Computed values

crystal; symmetry; method; remark; result; experimental value
BaLaCd2Sn2; P-3m1, #164; MACE-MPA-0 (machine-learned potential); -; "C44 24.15 GPa; isotropic Poisson ratio (VRH) 0.248; longitudinal sound speed in the polycrystalline material 3.006 km s⁻¹; polycrystalline transverse sound velocity 1.740 km s⁻¹; Debye temperature from elastic wave velocities 182.4 K"; -
Mo2AlC; R-3m, #166; GGA-PBEsol; -; C44 -10.89 GPa; -
Sr2ScRuO6; Fm-3m, #225; GGA-PBEsol; not the ground state; "C44 74.17 GPa; largest atomic spin magnetic moment 1.308 μ_B; isotropic Poisson ratio (VRH) 0.268; longitudinal sound speed in the polycrystalline material 7.137 km s⁻¹; polycrystalline transverse sound velocity 4.017 km s⁻¹; Debye temperature from elastic wave velocities 573.2 K"; Sr2ScRuO6 (P21/c): ordered moment 1.97 μB (for Ru, 3 K, neutron powder diffraction)
Al2NP; R3m; GGA-PBEsol; -; "C44 48.30 GPa; isotropic Poisson ratio (VRH) 0.296; empirically estimated Vickers hardness 8.007 GPa; longitudinal sound speed in the polycrystalline material 8.159 km s⁻¹; polycrystalline transverse sound velocity 4.392 km s⁻¹; Debye temperature from elastic wave velocities 592.7 K"; -
Sr3CaH8; I4/mmm, #139; SevenNet-0 (machine-learned potential); -; "C44 23.14 GPa; isotropic Poisson ratio (VRH) 0.230; longitudinal sound speed in the polycrystalline material 4.883 km s⁻¹; polycrystalline transverse sound velocity 2.890 km s⁻¹; Debye temperature from elastic wave velocities 380.4 K"; -
LaRhTe; F-43m, #216; DFT-LDA; -; "C44 25.35 GPa; isotropic Poisson ratio (VRH) 0.345; longitudinal sound speed in the polycrystalline material 4.258 km s⁻¹; polycrystalline transverse sound velocity 2.069 km s⁻¹; Debye temperature from elastic wave velocities 239.4 K"; -
InAl2AsSb2; P3m1, #156; DFT-LDA; -; "C44 25.00 GPa; isotropic Poisson ratio (VRH) 0.289; empirically estimated Vickers hardness 4.155 GPa; longitudinal sound speed in the polycrystalline material 4.403 km s⁻¹; polycrystalline transverse sound velocity 2.400 km s⁻¹; Debye temperature from elastic wave velocities 261.8 K"; -
Ti4O2PSe; P-6m2, #187; MACE-MPA-0 (machine-learned potential); -; "C44 103.5 GPa; isotropic Poisson ratio (VRH) 0.338; longitudinal sound speed in the polycrystalline material 7.386 km s⁻¹; polycrystalline transverse sound velocity 3.658 km s⁻¹; Debye temperature from elastic wave velocities 524.2 K"; -
Pt3Cu5; R-3m, #166; PET-OMAD-S (machine-learned potential); -; "C44 57.30 GPa; isotropic Poisson ratio (VRH) 0.335; longitudinal sound speed in the polycrystalline material 4.423 km s⁻¹; polycrystalline transverse sound velocity 2.202 km s⁻¹; Debye temperature from elastic wave velocities 313.4 K"; -
BaBe2PAs; I4mm, #107; SevenNet-0 (machine-learned potential); doubtful: it relaxed to a cell whose proportions differ from the given one's by over 8%; "C44 32.89 GPa; isotropic Poisson ratio (VRH) 0.288; longitudinal sound speed in the polycrystalline material 4.720 km s⁻¹; polycrystalline transverse sound velocity 2.575 km s⁻¹; Debye temperature from elastic wave velocities 321.4 K"; -
Mg4PtCu; I422, #97; PET-MAD-S 1.6 (machine-learned potential); -; "C44 32.58 GPa; isotropic Poisson ratio (VRH) 0.302"; -
CsKCd2As2; P-3m1, #164; PET-OMat-S+D3(BJ) (machine-learned potential); -; "C44 13.05 GPa; isotropic Poisson ratio (VRH) 0.232; longitudinal sound speed in the polycrystalline material 3.254 km s⁻¹; polycrystalline transverse sound velocity 1.922 km s⁻¹; Debye temperature from elastic wave velocities 199.7 K"; -